Computed values

Task: estimate the MS-PBEl result for ordered Zn0.25Hg0.75P2 (No. 12) (+1.5% biaxial strain in the (100) plane) (remark: doubtful: a label or description may not fit the structure that was computed).
Answer: mean density of states in a window of roughly ±0.4 eV centred on E_F 0.153 states/eV per atom

Task: estimate the LAK result for SeO3 (selenium trioxide) (No. 114) (at 2 GPa) (remark: doubtful).
Answer: directional harmonic mean hole mass ⟨1/m_h*⟩⁻¹ 6.526 m0

Q: What does rSCAN give for LiO (lithium peroxide) (No. 225)?
A: The theoretical E_g is 0.0 eV.
In the lab, LiO (P63/mmc) shows an optical gap of 3.0 eV (powder, 295 K, UV/Vis diffuse reflectance).

Task: estimate the r²SCAN result for Rb2GeClBr3 (Immm).
Answer: directional harmonic mean hole mass ⟨1/m_h*⟩⁻¹ 0.169 m0 and median photon energy of the optical transitions 5.528 eV

Q: What does HSE06 give for Zr2CrMnCo2 (No. 63) (+3% biaxial strain in the (100) plane, other dimensions held) (remark: doubtful: it relaxed to a cell whose proportions differ from the given one's by over 8%)?
A: The theoretical E_g is 0.0 eV.

Task: estimate the EAM (force field) result for MoAu3 (No. 59).
Answer: bulk elastic modulus 155 GPa

Task: estimate the r2SCAN+rVV10 result for Sn2ZrS4Te2 (No. 164) (-2.25% uniaxial strain along [11-20]).
Answer: volume 26 Å3/atom

Q: What does PBEsol give for PbZrN2 (No. 166) (on the lattice of CaZrN2)?
A: The bulk elastic modulus is 257 GPa.

Task: estimate the WC result for Mn2Ga2Si (No. 164).
Answer: magnetic moment per atom 0.7 μB per atom

Task: estimate the SCAN+rVV10 result for a freestanding sheet of ordered GeS1.5Te0.5 (+0.8% biaxial strain in its plane).
Answer: vacuum work function 5.5 eV

Q: What does HSE06 give for Cs2AgAuS2 (Ama2)?
A: The theoretical E_g is 0.9 eV.

Task: estimate the r2SCAN+D3(BJ) result for SrI2 (strontium iodide) (No. 166).
Answer: elastic stiffness coefficient c33 14.16 GPa, elastic stiffness coefficient c44 4.54 GPa and Poisson's ratio ν_H in the Hill approximation 0.283

Task: estimate the LDA result for VAg3 (No. 139) (remark: not the ground state).
Answer: magnetic moment per atom 0.6 μB per atom

Q: What does PET-OMat-S (machine-learned potential) give for MoCo3B2 (No. 191)?
A: The E_form is -0.2 eV atom⁻¹.

Task: estimate the MACE-MPA-0 (machine-learned potential) result for Zr2In (No. 63).
Answer: volume 22 Å3/atom

Q: What does PBEsol+DMFT give for MnPt2Cd (No. 123)?
A: The maximum long-time d-shell magnetic moment in the paramagnetic phase is 3.945 μ_B and the max. instantaneous d moment is 4.048 μ_B.

Task: estimate the HSE06 result for TiNb5NiPt (No. 25) (+1.5% biaxial strain in the (100) plane, other dimensions held).
Answer: mean density of states in a window of roughly ±0.2 eV centred on E_F 0.506 states/eV per atom, strain energy 10.86 meV/atom and avg. in-plane stress (+ = tension) 6.821 GPa

Q: What does PBEsol give for Sr2BiSbO2Te3 (No. 8)?
A: The E_form is -1.4 eV atom⁻¹.

Task: estimate the SevenNet-0 (machine-learned potential) result for UAg2Ge2 (I4/mmm).
Answer: G_H 24.42 GPa, Young's modulus (Voigt–Reuss–Hill average) 66.64 GPa, elastic stiffness coefficient c11 111.7 GPa, elastic stiffness coefficient c12 75.81 GPa, elastic stiffness coefficient c13 65.51 GPa and elastic stiffness coefficient c33 103.2 GPa

Q: What does HLE17 give for Hf3Zr2VN6 (No. 156) (+2% biaxial strain in the (0001) plane, other dimensions held)?
A: The mean density of states in a window of roughly ±0.4 eV centred on E_F is 0.504 states/eV per atom.

Q: What does r2SCAN+SOC give for Au2CuZrTe4 (No. 121)?
A: The E_form is -0.2 eV atom⁻¹.

Task: estimate the PET-MAD-S 1.6 (machine-learned potential) result for Ge4SPoTe2 (No. 42) (+1.6% biaxial strain in the (001) plane).
Answer: strain energy 3.277 meV/atom and avg. in-plane stress (+ = tension) 1.176 GPa

Task: estimate the HSE06+D3 result for AuGaP2Se6 (P-31c).
Answer: volume 24 Å3/atom

Task: estimate the optPBE-vdW result for Sn3SeTe2 (No. 164) (remark: without LO-TO splitting).
Answer: highest phonon wavenumber at q = 0 (without LO–TO splitting) 134 1/cm